DFT results

We ran optB88-vdW on orthorhombic iodine monobromide [Cmcm, orthorhombic] (remark: doubtful: it relaxed to a cell whose proportions differ from the given one's by over 8%; without LO-TO splitting) and found that its maximum zone-center phonon frequency (no LO-TO splitting) is 173 cm⁻¹.
We ran PET-MAD-S 1.6 (machine-learned potential) on orthorhombic Ga₂ZnRh₆Hf₃ [Immm, orthorhombic] and found that its formation energy is -0.92 eV per atom.
We ran PET-OMat-S (machine-learned potential) on tetragonal Mn₃Nb₂Hf [P4/mmm, tetragonal] and found that its Voigt–Reuss–Hill shear modulus is 75.38 GPa, its Hill-averaged Young's modulus is 199.2 GPa, its elastic stiffness c11 is 349.9 GPa, its elastic stiffness c12 is 105.3 GPa, its elastic stiffness c13 is 103.6 GPa and its elastic stiffness c33 is 349.3 GPa.
We ran DFT-LDA on tetragonal AuAg₂ [I4/mmm, tetragonal] (ε_biax = +3% in the (001) plane) (remark: without LO-TO splitting) and found that its maximum zone-center phonon frequency (no LO-TO splitting) is 183 cm⁻¹.
We ran r²SCAN+D3(BJ) on rhombohedral silicon phosphide [R3m, rhombohedral] (at 4 gigapascals) and found that its average volume per atom is 18.5 Å³ per atom. When SiP (Cmc21) at ambient pressure is measured, the volume is 20.64 Å³/atom (293 K, diffraction).
When Ag2Al2S3Se [C2] is calculated with r2SCAN meta-GGA, the average volume per atom is 22.0 Å³ per atom.
We ran DFT (PBEsol) on cubic Mo₂ZrHf [Fm-3m, cubic] (remark: doubtful) and found that its electron-phonon resistivity at 300 K is 31.6 μΩ-cm.
When hexagonal Ga₃Rh₂CuSc₃ [P-62m, hexagonal] is calculated with DFT (PBEsol), the ρab (phonon-limited, 300 K) is 55.54 μΩ-cm, the ρph(300 K) along c is 22.35 μΩ-cm, the e-ph coupling constant is 0.389 and the electron mean free path at 300 K is 5.162 nm.